Simulation summary

AlAgS2 [P3m1, no. 156] / PBEsol / calculated band gap 1.78 eV [observed: AlAgS2 (I-42d): band gap 3.19 eV (single crystal, 300 K, thermoreflectance)]
VBSbO [P4/nmm, no. 129] / HSE06 / largest spin moment on one atom 2.415 μB
Ba2Ge2AsP3 [C2, no. 5], -0.8% uniaxial strain along [001] / PBEsol / volume 25.8 Å³/atom
Ge3Si3C2 [Pmm2, no. 25], -3.6% uniaxial strain along [001], other dimensions held / WC / calculated band gap 0.00 eV
Mo2WTaS8 [P3m1, no. 156] / rVV10 (remark: without LO-TO splitting) / highest zone-center phonon 435 cm-1
CoNiCu5 [Cm] / EAM (force field) / volume 11.6 Å³/atom
Co5IrMo2 [Amm2, no. 38], +0.75% shear strain between [010] and [100] / PBEsol / magnetic moment 0.19 μB/atom
Al3GaBP5 [R3m, no. 160] / r²SCANh / calculated band gap 1.86 eV
Co2TiZr [Fm-3m, no. 225], -0.8% biaxial strain in the (111) plane / r2SCAN / magnetic moment 0.47 μB/atom
CuBa2O3 [Immm, no. 71], -1.2% uniaxial strain along [010] / PET-OMAD-S (machine-learned potential) / volume 16.6 Å³/atom
HgMn5Se3Te3 [P3m1, no. 156] / r2SCAN / density of states within about 0.4 eV of the Fermi level 0.070 states/eV per atom / spin polarisation near the Fermi level -15.56 % / largest spin moment on one atom 4.490 μB
SnZr5N8 [F-43m, no. 216] / PET-OMAD-S (machine-learned potential) / shear modulus (Hill average) 94.12 GPa / Young's modulus (Hill average) 243.8 GPa / elastic constant C11 288.9 GPa / elastic constant C12 153.5 GPa / elastic constant C44 117.4 GPa / Poisson's ratio (Hill average) 0.295
BiNiHo [F-43m, no. 216] / PBEsol / lattice constant a 6.398 Å / density 10.97 g/cm³ / mean distance to the nearest neighbour 2.770 Å [observed: a = 6.391 Å (polycrystal, powder X-ray diffraction)]
Mo2O3 [R-3c, no. 167], +1% uniaxial strain along [11-20] / PET-MAD-S 1.6 (machine-learned potential) / volume 10.5 Å³/atom
TiHfP [P-62m, no. 189], -0.5% uniaxial strain along [11-20] / PBEsol / volume 15.6 Å³/atom
LiNaRb4B2P4 [Cm, no. 8] / HSE06 / calculated band gap 2.43 eV
Pd3Ru [Pm-3m, no. 221] / PET-OMat-S (machine-learned potential) / bulk modulus 179 GPa
Al2GaC [P63/mmc, no. 194] / PBEsol / elastic constant C33 227.1 GPa / elastic constant C44 21.64 GPa / Poisson's ratio (Hill average) 0.289
SnSc2ZnN4 [Pm, no. 6] / r2SCAN / mean distance from the Sc site to its 4 nearest neighbours 2.097 Å
CdCoMn2 [F-43m, no. 216] / PBEsol (remark: not the ground state) / magnetic moment 1.78 μB/atom
orthorhombic GeTe / r²SCAN+rVV10 / lattice constant a 12.01 Å / lattice constant b 4.185 Å / lattice constant c 4.279 Å / density 6.184 g/cm³ / mean distance to the nearest neighbour 2.843 Å / shortest distance from Ge to its first shell of neighbours 2.843 Å [observed: GeTe (rhombohedral, low-temperature, R3m): density 6.2 g/cm³ (experimental density)]
NbCu [P4/nmm] / r2SCAN / density of states within about 0.2 eV of the Fermi level 0.943 states/eV per atom / mean Fermi velocity 3.002 10⁵ m/s
C5H5ClIN [P21/m, no. 11], -2.25% uniaxial strain along [001] / r²SCANh / calculated band gap 3.00 eV
MoRh6Ga [P4/mmm], -1.2% uniaxial strain along [100] / BEEF-vdW / density of states within about 0.2 eV of the Fermi level 0.664 states/eV per atom
Sr2OTe [P4/nmm, no. 129] / SCAN / hole mass (harmonic mean over directions) 0.713 m_e
SrNa2Se2 [P-3m1, no. 164], +1% biaxial strain in the (11-20) plane / HSE06 / electron effective mass 0.24 m_e
β-MoGe2, -1.5% uniaxial strain along [100] / r2SCAN / lattice constant c 8.214 Å / density 8.947 g/cm³ / mean distance to the nearest neighbour 2.667 Å / shortest distance from Mo to its first shell of neighbours 2.686 Å / longest distance from Mo to its first shell of neighbours 2.779 Å / mean transverse strain 0.334 % [observed: unstrained MoGe2 (β, I4/mmm): a = 3.313, c = 8.195 Å (X-ray diffraction); unstrained MoGe2 (β, MoSi2 type, I4/mmm): density 8.91 g/cm³ (X-ray)]
perovskite-type Rh3YB [Pm-3m, no. 221] / r2SCAN / density of states within about 0.2 eV of the Fermi level 0.675 states/eV per atom
NbSi3C4 [Amm2, no. 38], at 6 GPa / GFN1-xTB (tight binding) / volume 11.5 Å³/atom
Ag5TaMg4 [P4/mmm, no. 123] / PET-OMat-S (machine-learned potential) / formation energy -0.09 eV/atom
MoHf2Se3Te3 [P3m1, no. 156] / rev-vdW-DF2 / density of states within about 0.2 eV of the Fermi level 0.355 states/eV per atom
Ag2CdSnSTe3 [Cc] / HSE06 / formation energy -0.34 eV/atom